corundum-type gallium oxide, at 2 GPa
functional: PBEsol
lattice constant a: 4.993 Å
lattice constant c: 13.41 Å
density: 6.452 g/cm³
mean distance to the nearest neighbour: 1.926 Å
mean distance from the Ga site to its 6 nearest neighbours: 2.000 Å
experiment: Ga2O3 (alpha, R-3c) at ambient pressure: density 6.44 g/cm³; Ga2O3 (α (corundum type), R-3c) at ambient pressure: a = 4.979, c = 13.429 Å (297 K, X-ray diffraction)

BPS4 (space group I222)
functional: PBE+D3(BJ)
lattice constant a: 5.233 Å
lattice constant b: 5.484 Å
lattice constant c: 8.842 Å
density: 2.225 g/cm³
mean distance to the nearest neighbour: 1.954 Å
experiment: a = 5.25, b = 5.6, c = 9.04 Å (diffraction, on the paper's own axes), density 2.12 g/cm³ (α, orthorhombic, calculated from measured lattice parameters, X-ray)

NaLiV2Se4 (space group P2/m), +1.5% uniaxial strain along [001]
functional: PBEsol
lattice constant a: 6.441 Å
lattice constant b: 3.591 Å
lattice constant c: 6.704 Å
density: 4.795 g/cm³
mean distance to the nearest neighbour: 2.611 Å
shortest distance from V to its first shell of neighbours: 2.519 Å

CrHO$_{2}$ (space group Pm)
functional: PBEsol
lattice constant a: 4.730 Å
lattice constant b: 2.979 Å
lattice constant c: 5.002 Å
density: 4.255 g/cm³
mean distance to the nearest neighbour: 1.390 Å
β of the conventional cell: 109.7 °
experiment: CrHO2 (bracewellite, Pnma): density 4.47 g/cm³ (single crystal)

Sc2Ni2Sn (space group P4/mbm), +1.5% uniaxial strain along [001]
functional: PBE
lattice constant a: 7.079 Å
lattice constant c: 3.454 Å
density: 6.255 g/cm³
mean distance to the nearest neighbour: 2.627 Å
shortest distance from Sc to its first shell of neighbours: 2.691 Å
longest distance from Sc to its first shell of neighbours: 2.724 Å
experiment: unstrained Sc2Ni2Sn (P4/mbm): a = 7.093, c = 3.38 Å (diffraction)

CP$_{2}$Sc$_{2}$Zn$_{2}$ (space group P$\bar{6}$m2)
functional: PBE
lattice constant a: 3.809 Å
lattice constant c: 9.565 Å
density: 4.070 g/cm³
mean distance to the nearest neighbour: 2.262 Å
shortest distance from Sc to its first shell of neighbours: 2.199 Å
longest distance from Sc to its first shell of neighbours: 2.802 Å

GeBi2S2Te2 (space group I-4m2)
functional: PBEsol
lattice constant a: 5.913 Å
lattice constant c: 10.89 Å
density: 7.064 g/cm³
mean distance to the nearest neighbour: 2.806 Å

Ba$_{2}$O$_{9}$SrTi$_{3}$ (space group P4/mmm)
functional: PBEsol
lattice constant a: 3.944 Å
lattice constant c: 11.83 Å
density: 5.863 g/cm³
mean distance to the nearest neighbour: 2.125 Å

body-centered cubic molybdenum, at 6 GPa
functional: PBE
lattice constant a: 3.140 Å
density: 10.30 g/cm³
mean distance to the nearest neighbour: 2.719 Å
shortest distance from Mo to its first shell of neighbours: 2.719 Å
longest distance from Mo to its first shell of neighbours: 2.719 Å
change in volume: -2.174 %
experiment: Mo (Im-3m) at ambient pressure: a = 3.15 Å; Mo (bcc, Im-3m) at ambient pressure: density 10.22 g/cm³ (293 K)

Pt7NiGeSi7 (space group Pm), -2.4% uniaxial strain along [010]
functional: PBE
lattice constant a: 8.291 Å
lattice constant b: 3.519 Å
lattice constant c: 8.293 Å
density: 11.64 g/cm³
mean distance to the nearest neighbour: 2.414 Å
shortest distance from Si to its first shell of neighbours: 2.362 Å

Co$_{3}$Fe$_{4}$Pt (space group Cmmm), +2% uniaxial strain along [010]
functional: PBEsol
lattice constant a: 6.220 Å
lattice constant b: 7.850 Å
lattice constant c: 3.843 Å
density: 10.54 g/cm³
mean distance to the nearest neighbour: 2.441 Å
shortest distance from Fe to its first shell of neighbours: 2.383 Å

ordered AlSe$_{0.5}$S$_{0.5}$ (space group P$\bar{6}$m2), -0.8% biaxial strain in the (0001) plane
functional: PBE+D3(BJ)
lattice constant a: 3.610 Å
lattice constant c: 16.03 Å
density: 3.029 g/cm³
mean distance to the nearest neighbour: 2.376 Å
shortest distance from Al to its first shell of neighbours: 2.331 Å
longest distance from Al to its first shell of neighbours: 2.572 Å

AlBNSb (space group P3m1), at 5 GPa
functional: PBE
lattice constant a: 3.387 Å
lattice constant c: 5.716 Å
density: 5.074 g/cm³
mean distance to the nearest neighbour: 1.844 Å
mean distance from the Sb site to its 3 nearest neighbours: 2.214 Å

AlAs$_{4}$In$_{5}$P$_{2}$ (space group Pmm2)
functional: r²SCAN
lattice constant a: 4.208 Å
lattice constant b: 12.68 Å
lattice constant c: 5.959 Å
density: 5.029 g/cm³
mean distance to the nearest neighbour: 2.536 Å

ordered W$_{0.5}$Mo$_{0.5}$N (space group P$\bar{3}$m1), at 8 GPa
functional: PBE
lattice constant a: 2.832 Å
lattice constant c: 5.718 Å
density: 12.87 g/cm³
mean distance to the nearest neighbour: 2.169 Å
shortest distance from Mo to its first shell of neighbours: 2.177 Å
longest distance from Mo to its first shell of neighbours: 2.177 Å

InO$_{7}$ScSi$_{2}$ (space group C2), at 6 GPa
functional: PBEsol
lattice constant a: 6.516 Å
lattice constant b: 8.435 Å
lattice constant c: 4.674 Å
density: 4.338 g/cm³
mean distance to the nearest neighbour: 1.713 Å
shortest distance from Sc to its first shell of neighbours: 2.053 Å

ordered CuGa$_{0.5}$Al$_{0.5}$S$_{2}$ (space group I$\bar{4}$)
functional: PBE
lattice constant a: 5.373 Å
lattice constant c: 10.62 Å
density: 3.812 g/cm³
mean distance to the nearest neighbour: 2.303 Å
shortest distance from S to its first shell of neighbours: 2.288 Å
longest distance from S to its first shell of neighbours: 2.335 Å

ordered NiPtGe$_{0.5}$Si$_{1.5}$ (space group Pm), at 10 GPa
functional: PBEsol
lattice constant a: 5.765 Å
lattice constant b: 3.451 Å
lattice constant c: 10.53 Å
density: 10.54 g/cm³
mean distance to the nearest neighbour: 2.323 Å
shortest distance from Ni to its first shell of neighbours: 2.237 Å

CoCsO$_{9}$P$_{3}$ (space group P1)
functional: PBE+U
lattice constant a: 6.538 Å
lattice constant b: 6.539 Å
lattice constant c: 6.544 Å

rhombohedral bismuth selenide (space group R$\bar{3}$m)
functional: PBE+D3(BJ)
lattice constant a: 4.141 Å
lattice constant c: 28.38 Å
density: 7.742 g/cm³
mean distance to the nearest neighbour: 2.903 Å
shortest distance from Se to its first shell of neighbours: 2.863 Å
longest distance from Se to its first shell of neighbours: 3.065 Å
experiment: a = 4.14, c = 28.7 Å (tetradymite, 298 K), density 7.27 g/cm³ (solid at its melting point)

ordered Mg$_{0.5}$Zn$_{0.5}$H$_{2}$O$_{2}$ (space group P2/m), -2.4% biaxial strain in the (100) plane
functional: PBE+D3(BJ)
lattice constant a: 4.629 Å
lattice constant b: 3.107 Å
lattice constant c: 5.376 Å
density: 3.388 g/cm³
mean distance to the nearest neighbour: 1.195 Å
longest distance from H to its first shell of neighbours: 0.972 Å

CrI2 (space group P21), -3% uniaxial strain along [100]
functional: PBE+D3(BJ)
lattice constant a: 3.752 Å
lattice constant b: 13.41 Å
lattice constant c: 4.130 Å
density: 5.462 g/cm³
mean distance to the nearest neighbour: 2.710 Å
shortest distance from Cr to its first shell of neighbours: 2.710 Å
experiment: unstrained CrI2 (phase not stated): density 5.1 g/cm³ (298 K)

VWSi4 (space group Cmmm), +1% uniaxial strain along [100]
functional: r²SCAN
lattice constant a: 4.534 Å
lattice constant b: 7.766 Å
lattice constant c: 4.481 Å
density: 7.307 g/cm³
mean distance to the nearest neighbour: 2.565 Å
shortest distance from V to its first shell of neighbours: 2.573 Å

ordered PbZr$_{0.5}$Ti$_{0.5}$O$_{3}$ (space group P4mm), -2% uniaxial strain along [001]
functional: PBE
lattice constant a: 5.700 Å
lattice constant c: 4.345 Å
density: 7.641 g/cm³
mean distance to the nearest neighbour: 2.053 Å
shortest distance from Pb to its first shell of neighbours: 2.543 Å
longest distance from Pb to its first shell of neighbours: 2.543 Å

Ge$_{2}$NiPd (space group Pmn2$_{1}$), +1% uniaxial strain along [001]
functional: PBE
lattice constant a: 3.547 Å
lattice constant b: 5.610 Å
lattice constant c: 6.146 Å
density: 8.429 g/cm³
mean distance to the nearest neighbour: 2.441 Å
shortest distance from Ni to its first shell of neighbours: 2.452 Å

cubic palladium diselenide
functional: r²SCAN
lattice constant a: 6.237 Å
density: 7.236 g/cm³
mean distance to the nearest neighbour: 2.468 Å
shortest distance from Pd to its first shell of neighbours: 2.617 Å
longest distance from Pd to its first shell of neighbours: 2.617 Å
experiment: PdSe2 (distorted pyrite-type orthorhombic, Pbca): density 6.77 g/cm³

Si$_{3}$W$_{2}$Zr$_{3}$ (space group P6$_{3}$/mcm)
functional: PBEsol
lattice constant a: 7.668 Å
lattice constant c: 5.231 Å
density: 9.047 g/cm³
mean distance to the nearest neighbour: 2.662 Å

AgAlCu (space group Imm2), +3% uniaxial strain along [001]
functional: PBE
lattice constant a: 3.122 Å
lattice constant b: 3.122 Å
lattice constant c: 9.150 Å
density: 7.387 g/cm³
mean distance to the nearest neighbour: 2.619 Å
shortest distance from Cu to its first shell of neighbours: 2.554 Å

CaCrO$_{6}$Y$_{2}$ (space group R$\bar{3}$), at 12 GPa
functional: PBEsol
lattice constant a: 5.569 Å
lattice constant c: 12.76 Å
density: 5.320 g/cm³
mean distance to the nearest neighbour: 1.968 Å
shortest distance from Ca to its first shell of neighbours: 2.191 Å
longest distance from Ca to its first shell of neighbours: 2.191 Å

BaNi4Cu5Ge4 (space group I4/mcm)
functional: PBE
lattice constant a: 8.246 Å
lattice constant c: 12.06 Å

ordered Hg$_{0.5}$Zn$_{0.5}$S$_{0.5}$Te$_{0.5}$ (space group P3m1), at 1.5 GPa
functional: PBEsol
lattice constant a: 4.114 Å
lattice constant c: 7.025 Å
density: 6.865 g/cm³
mean distance to the nearest neighbour: 2.494 Å
shortest distance from Te to its first shell of neighbours: 2.609 Å
longest distance from Te to its first shell of neighbours: 2.739 Å

As$_{2}$In$_{3}$P (space group I$\bar{4}$m2)
functional: PBE
lattice constant a: 4.326 Å
lattice constant c: 18.31 Å
density: 5.093 g/cm³
mean distance to the nearest neighbour: 2.637 Å